Calculated properties

crystal; space group; case; method; result; measured
Mg2LaAs2; P-3m1; +4.5% biaxial strain in the (0001) plane; r2SCAN meta-GGA; "length of lattice vector a 4.567 Å; c-axis length 7.013 Å; density 4.421 g/cc; ⟨d_NN⟩ 2.777 Å; shortest La nearest-neighbour distance 3.198 Å; maximum first-shell La–neighbour separation r_max 3.198 Å"; -
Ni4FeAl5; P4/mmm; -; MACE-MPA-0 (machine-learned potential); "VRH shear modulus G 80.55 GPa; E_Hill 209.1 GPa; C11 231.7 GPa; C12 143.1 GPa; C13 143.8 GPa; C33 225.7 GPa"; -
SrHfS3; R-3; -; TASK; CBM effective mass 1.12 m₀; -
Bi2SbGaS6; R3m; -; rVV10; volume 24.5 Å³ per atom; -
CaSbO3; R-3; +4.5% shear strain between [11-20] and [0001]; mBEEF; "absorption edge at α = 10 μm⁻¹ 2.382 eV; 589 nm reflectivity 22.07 %; refractive index at a wavelength of 589 nm 2.771; 589 nm extinction coefficient 0.035; refractive index at a wavelength of 193 nm 2.006; 193 nm extinction coefficient 1.107"; -
Ce2GaAl4Si; Amm2; -; r2SCAN meta-GGA; formation energy from the elements -0.47 eV/atom; -
LiLuNiSn; F-43m; -; r2SCAN meta-GGA; CBM effective mass 0.66 m₀; -
SiSe2; Ibam; at 2 GPa; TASK; "absorption edge at α = 10 μm⁻¹ 4.386 eV; 589 nm reflectivity 15.39 %; refractive index at a wavelength of 589 nm 2.291; 589 nm extinction coefficient 0.000; refractive index at a wavelength of 193 nm 2.619; 193 nm extinction coefficient 1.194"; -
Ta4CrFe3; P4/mmm; -; MS1; magnetization M 0.29 μ_B/atom; -
In6S2OSe6; Imm2; -; evGW@r2SCAN; computed band-gap energy 2.56 eV; -
Ta2Cr3C2N3; P3m1; -; r2SCAN meta-GGA; volume 9.4 Å³ per atom; -
Ba2LaNbO6; C2/m; -; SevenNet-l3i5+D3(BJ) (machine-learned potential); formation energy from the elements -3.06 eV/atom; -
C22H18O2; P-1; at 2 GPa; rVV10; volume 8.1 Å³ per atom; C22H18O2 (P-1) at ambient pressure: volume 9.35 Å³/atom (100 K, diffraction)
Rb2TeBr2Cl2I2; C2/m; -4.5% uniaxial strain along [010]; evGW0@r2SCAN; computed band-gap energy 3.49 eV; -
Cd5Zn2S6Se; R3m; -1% uniaxial strain along [0001]; r2SCAN meta-GGA; volume 24.1 Å³ per atom; -
Cu8AgAu; P2/m; -; r2SCAN+SOC; volume 12.9 Å³ per atom; -